1. Ti$_{2}$Al (space group Pnma): HSEsol calculated VBM–CBM gap 0.00 eV
2. YMn₂GeSi, (100) film, about 8 Å thick, with rhenium in place of the outermost manganese: HSE03 calculated VBM–CBM gap 0.00 eV
3. LaNbSi$_{3}$ (space group P6$_{3}$/mmc): hybrid DFT (HSE06) calculated VBM–CBM gap 0.00 eV
4. Heusler NbCo$_{2}$Al, (110) face, 4.2 Å slab: HSE12s calculated VBM–CBM gap 0.00 eV
5. CoAg3Zn4 (space group P4/mmm): DFT (PBEsol) calculated VBM–CBM gap 0.00 eV
6. BaSr2In3 (space group P4/mmm), (110) surface, 8.6 Å film: hybrid DFT (HSE06) calculated VBM–CBM gap 0.00 eV
7. Ru$_{4}$Sb$_{3}$AsS$_{4}$ (space group P1): GW (G₀W₀@PBE) calculated VBM–CBM gap 1.34 eV
8. h-boron nitride (space group P6$_{3}$/mmc): DFT (r2SCAN) calculated VBM–CBM gap 4.76 eV [expt.: band gap 6.08 eV (hexagonal layered, two-photon excitation spectroscopy)]
9. CoNi$_{2}$Al$_{2}$ (space group I4/mmm), (001) face, 7.2 Å slab: HISS calculated VBM–CBM gap 0.00 eV
10. Cs$_{3}$Ag$_{3}$As$_{2}$ (space group R$\bar{3}$m): hybrid DFT (HSE06) calculated VBM–CBM gap 2.08 eV
11. Pd$_{2}$Zn$_{5}$ (space group P4/mbm), (100) face, 8.7 Å slab: DFT (r2SCAN) calculated VBM–CBM gap 0.00 eV
12. GdZnAsO (space group P4/nmm), (100) face, 3.9 Å slab: hybrid DFT (HSE06) calculated VBM–CBM gap 1.54 eV
13. Bi3SbS2Te4 (space group Pm): HISS calculated VBM–CBM gap 0.78 eV
14. RuAl$_{2}$ (space group I4/mmm), (001) face, 4.2 Å slab: hybrid DFT (HSE06) calculated VBM–CBM gap 0.00 eV [expt.: bulk RuAl2 (Fddd): band gap 0.3 eV (polycrystal, 95% dense, Arrhenius fit of resistivity above 500 K)]
15. VAu$_{3}$ (space group P4/nmm), (110) face, 11.0 Å slab: hybrid DFT (HSE06) calculated VBM–CBM gap 0.00 eV
16. BeZnMg$_{6}$S$_{8}$ (space group Amm2): r2SCAN50 calculated VBM–CBM gap 6.99 eV